Simulation summary

* ordered Ge0.75Si0.25O2 (C2): HSE06@PBE calculated largest Eg near the Fermi energy 5.818 eV, calculated HOMO-LUMO gap 5.818 eV
* KMo2AgC2 (P-6m2), neutral V_{C} center, 24-atom cell, from the pure elements: r²SCAN+rVV10 (remark: doubtful: it includes the strain energy of another functional's geometry) E_f 1.10 eV
* W2AuAl5 (P4/mmm): DFT (PBEsol) near-Fermi-level density of states (DOS, window half-width ≈ 0.4 eV) 0.303 states/eV per atom
* ordered ZnS0.75Se0.25 (Cm): optB88-vdW volume per atom 21.2 Å3/atom
* IrPtSi2 (Pmc21): PET-OMAD-S (machine-learned potential) lowest zone-centre optic mode frequency (negative when imaginary) 55.67 cm⁻¹
* GeSb2Se2Te2 (R-3m), P_{Se} center, 1 in 8: DFT (LDA) near-Fermi-level density of states (DOS, window half-width ≈ 0.4 eV) 0.326 states/eV per atom
* Ti3CrCN3 (Cm): PET-OMat-S (machine-learned potential) arithmetic mean of the Voigt and Reuss shear moduli 156.0 GPa, Hill Young's modulus EH 388.8 GPa, Poisson's ratio from the Hill-averaged bulk and shear moduli 0.246, polycrystalline longitudinal elastic wave velocity vl 9.223 km/s, polycrystalline transverse sound velocity 5.352 km/s, elastic Debye temperature θD 834.5 K
* ordered Rb0.25Na0.75LiO (Pm): SevenNet-0 (machine-learned potential) volume per atom 13.7 Å3/atom
* LiSbSe2 (R-3m), neutral V_{Sb} center, 28-atom cell: DFT (PBEsol) mean radial shift ⟨Δr⟩ of the defect's first neighbours (negative if inward) 0.103 angstrom, maximum host-atom displacement 0.149 angstrom
* Mn2Sb (P4/nmm): DFT (PBEsol) (remark: not the ground state) unit-cell parameter a 3.863 angstrom, lattice constant c 6.202 angstrom, crystal density 8.313 g/cc, mean NN distance 2.608 angstrom, minimum distance between any two atoms 2.586 angstrom; vs observed: Mn2Sb (tetragonal, P4/nmm): density = 7 g/cm³ (298 K)
* LuScTa2O8 (Cm): DFT (LDA) (remark: doubtful: it includes the strain energy of another functional's geometry) E_form -3.50 eV per atom
* CrZrO3 (Pnma): hybrid DFT (HSE06) (remark: not the ground state) calculated largest Eg near the Fermi energy 2.126 eV, calculated HOMO-LUMO gap 2.126 eV, maximum spin magnetic moment on a single atom 3.716 μB
* Al3N2As (P3m1), (11-20) surface, 4.9 Å film: DFT (PBEsol) surface formation energy 0.95 J/m^2
* clausthalite (PbSe), (1 1 0) surface plane, 13.1 Å film: DFT (PBE) electron affinity χ 3.75 eV; vs observed: PbSe (Fm-3m): electron affinity = 4.2 eV
* MoSiC2 (P6_3mc): DFT (PBE) volume per atom 11.7 Å3/atom
* WSBr (F-43m): DFT (LDA) (remark: doubtful: it includes the strain energy of another functional's geometry) E_form -0.85 eV per atom
* (1 0 1) C16 Zr2Rh surface, 10.5 Å film: DFT (PBEsol) surface formation energy 1.94 J/m^2
* Ti7NbN8 (C2/m), neutral V_{Ti} center (site 2 of 4), 32-atom cell, from the pure elements: DFT (r2SCAN) (remark: doubtful: it includes the strain energy of another functional's geometry) E_f 3.19 eV
* Ga4AlSb5 (Imm2), (100) surface, 6.5 Å film: DFT (r2SCAN) electron affinity χ 4.61 eV
* hexagonal La2O3 (P-3m1), Cl_{O} center (4-fold site), 1 in 18: revPBE (remark: doubtful: it includes the strain energy of another functional's geometry) energy of substitution 4.68 eV
* In2Al2SbPAs2 (Pm): SCAN calculated largest Eg near the Fermi energy 0.440 eV, calculated HOMO-LUMO gap 0.440 eV
* ordered Hf0.5Ti0.5SeTe (Pm), Sb_{Te} center (next to 1 Hf and 2 Ti), 1 in 8: rev-vdW-DF2 near-Fermi-level density of states (DOS, window half-width ≈ 0.4 eV) 0.413 states/eV per atom
* BaTiO3 (Pm-3m), V substituting for Ti, 25% V: WC total spin moment per cell 0.906 μB, maximum spin magnetic moment on a single atom 0.690 μB
* SnSi2Ge3 (P3m1), Bi_{Sn} center, 1 in 4: DFT (PBE) unit-cell parameter a 4.114 angstrom, lattice constant c 10.17 angstrom, mean distance between the dopant and its 4 nearest neighbours 2.743 angstrom, atomic volume change ΔΩ/Ω0 1.579 %
* Ga3AsSb2 (Imm2), neutral As_{Ga} center (next to 2 As and 2 Sb), 30-atom cell: AM05 calculated largest Eg near the Fermi energy 0.300 eV, calculated HOMO-LUMO gap 0.300 eV
* beta-ZrI2: rev-vdW-DF2 volume per atom 31.8 Å3/atom; vs observed: volume = 31.73 Å³/atom (diffraction)
* PdNi5, slab model of the (100) surface, about 8 Å thick ({110} on the underlying cubic axes): DFT (r2SCAN) near-Fermi-level density of states (DOS, window half-width ≈ 0.2 eV) 1.023 states/eV per atom, degree of spin polarisation around EF -71.79 %, maximum spin magnetic moment on a single atom 0.974 μB
* 2H-WSSe (P63mc), sheet, 1 layer: DFT (LDA) directional harmonic mean hole mass ⟨1/mh*⟩⁻¹ 0.471 m_0
* In3Al2PAs4 (Cm), Zn substituting for Al (site 2 of 2), 1 in 6: DFT (LDA) (remark: doubtful: it includes the strain energy of another functional's geometry) energy of substitution 1.06 eV
* PtTe (R-3m), neutral Pt_{Te} center, 28-atom cell, Pt-rich: rev-vdW-DF2 E_f 1.50 eV
* (1 0 0) ordered Ba0.5Sr0.5ZrO3 surface (I-42m), 5.9 Å film: DFT (PBE) electron affinity χ 1.43 eV
* InAl2P3 (P3m1): HSEsol calculated lowest direct band-gap energy E_dir 2.731 eV